DFT results

| crystal | symmetry | system | method | remark | result | observed |
|---|---|---|---|---|---|---|
| TiMo7 intermetallic | P4/mmm, No. 123 | under biaxial strain of -3% in the (001) plane, other dimensions fixed | PET-OMat-S (machine-learned potential) | without LO-TO splitting | ω_max(Γ) 317 cm⁻¹ | - |
| zirconium niobium nitride (ZrNbN2) | P-6, No. 174 | - | PET-MAD-S 1.6 (machine-learned potential) | - | cell volume per atom 12.3 Å3/atom | - |
| Al2AsIn2P3 | R3m, No. 160 | - | DFT-PBEsol | - | lowest zone-center optical phonon frequency (negative if imaginary) 39.12 cm⁻¹ | - |
| Al6As4PSb | P3m1, No. 156 | - | DFT-PBEsol | - | transverse acoustic velocity vT in polycrystalline form 3.182 km s⁻¹; θD from the mean sound velocity 368.9 K | - |
| CdCsO4RbZn2 | Cm, No. 8 | - | TPSS | doubtful | harmonic average of the effective mass of holes over crystal directions 1.739 mₑ | - |
| aluminum bromide (AlBr2) | C2/m, No. 12 | - | r2SCAN+D3(BJ) | doubtful: it relaxed to a cell whose proportions differ from the given one's by over 8% | cell volume per atom 32.2 Å3/atom | - |
| beryllium zinc telluride (BeZnTe2) | Pmn2_1, No. 31 | - | DFT-r2SCAN | - | total (electronic + ionic) dielectric constant 9.4 | - |
| Mo2CrMn3 intermetallic | R-3m, No. 166 | under biaxial strain of +0.5% in the (0001) plane | DFT-HSE06 | - | cell volume per atom 12.1 Å3/atom | - |
| TiCu4 | I4/m | - | EAM (force field) | - | lowest zone-center optical phonon frequency (negative if imaginary) 137.5 cm⁻¹ | - |
| Hg2SiTe4 | I-42m, No. 121 | - | DFT-r2SCAN | - | electron effective mass m* 0.12 mₑ | - |
| 3R-S2Ta | - | - | rVV10 | without LO-TO splitting | ω_max(Γ) 384 cm⁻¹ | S2Ta (2H, P63/mmc): highest zone-centre phonon = 400 cm⁻¹ (Raman spectroscopy) |
| HfNb2 intermetallic | Cmcm, No. 63 | cell parameters taken from TiNb2 | DFT-PBEsol | - | calculated band gap 0.00 eV | - |